Within r²SCAN, Mg1 O6 Ti2 Zn1 in R-3, no. 148 is found to have a formation energy with respect to competing phases of 4 meV atom⁻¹.
Ag1 Cr1 S2 in R-3m, no. 166 was studied in GGA-PBE, where its density equals 4.77 g/cm³, its formation energy with respect to competing phases equals -6 meV atom⁻¹ and its cohesive energy E_c equals 3.71 eV/atom.
I1 O3 Rb1 Sb2 in R3m, no. 160 was studied in r2SCAN+rVV10, where its mean atomic volume equals 25.4 Å^3/atom.
Within r²SCAN, Co2 Te2 Y5 in Cmcm, no. 63 is found to have a total magnetic moment per atom of 0.03 μB per atom.
H1 I3 Mo3 S1 in C2/m, no. 12 was studied in HSE, where its computed E_gap equals 2.00 eV.
Within PBEsol+DMFT at 600 K, double perovskite Sr2CrTaO6 (double counting: following, kelvin: 600) is found to have a percentage of magnetic-ion-derived states at the poorer edge of the DMFT gap E_g, reported as 0 if E_g is zero or set by a wide band of 66 % and a mean persistent Cr moment (DMFT) of 2.9 μ_B.
Within r2SCAN+U, B1 Fe1 O5 Sr2 in P-421m, no. 113 is found to have a total magnetic moment per atom of 0.00 μB per atom.
Te11Cl2 in C2 was studied in r2SCAN+D4, where its total magnetic moment per atom equals 0.00 μB per atom.
Within GGA-PBE, Ag1 As1 Eu1 in P63/mmc, no. 194 is found to have a ΔH_f of -0.80 eV/atom.
Fe2 Ga5 Zn1 in Pnnm, no. 58 was studied in r²SCAN, where its ΔH_f equals -0.06 eV/atom.
Na2 Ni3 O6 in C2/m, no. 12 was studied in r²SCAN (remark: the magnetic order is undecided), where its total magnetic moment per atom equals 0.18 μB per atom.
Within r²SCAN, Lu1 Nb1 Os2 in Fm-3m, no. 225 (no spin) is found to have a mean atomic volume of 16.9 Å^3/atom.
Within HSE, Tl3SrBr5 in P212121 is found to have a computed E_gap of 4.03 eV.
Within r²SCAN, La2 Pb1 S4 in I-42d, no. 122 is found to have a density of 5.95 g/cm³, a formation energy with respect to competing phases of 14 meV atom⁻¹ and a cohesive energy E_c of 5.19 eV/atom.
Within r²SCAN, Cu2 Hf1 Sc1 in Fm-3m, no. 225 is found to have a modulus of rigidity of 45 GPa and a Young's modulus of 120 GPa.
In1 Pt2 Sr2 in C2/c, no. 15 was studied in GGA-PBE, where its density equals 8.77 g/cm³, its formation energy with respect to competing phases equals -27 meV atom⁻¹, its cohesive energy E_c equals 4.14 eV/atom and its DOS at E_F equals 0.40 per eV per atom.
Be4 Cr3 N7 in R3, no. 146 was studied in r²SCAN, where its total magnetic moment per atom equals 0.36 μB per atom.
Within r²SCAN, Be2 N2 Sr1 in I4/mcm, no. 140 (no spin) is found to have a mean atomic volume of 11.8 Å^3/atom. When Be2 N2 Sr1 (I4/mcm) is measured, the volume is 11.93 Å³/atom (diffraction).
Within GGA-PBE, B3 C9 Sc2 in Pm, no. 6 is found to have a mean atomic volume of 9.2 Å^3/atom.
marcasite-type RuSb2 in Pnnm, no. 58 was studied in HSE, where its computed minimum direct band gap equals 0.92 eV. As measured, it has a smallest direct gap of 0.79 eV (orthorhombic marcasite-type, single crystal, along c, infrared reflectivity).
Within r2SCAN+rVV10, Mg3 N1 P1 in Imma, no. 74 is found to have a ΔH_f of -0.93 eV/atom.
Within r²SCAN, Ce1 O6 Pa1 Sc1 in Imm2, no. 44 (no spin) is found to have a modulus of rigidity of 77 GPa and a Young's modulus of 206 GPa.
Within r2SCAN+U, CuMnF4 in P2/c is found to have a ΔH_f of -2.36 eV/atom.
Co1 Li2 O3 in C2/m, no. 12 was studied in r2SCAN+U, where its density equals 4.20 g/cm³ and its formation energy with respect to competing phases equals -11 meV atom⁻¹.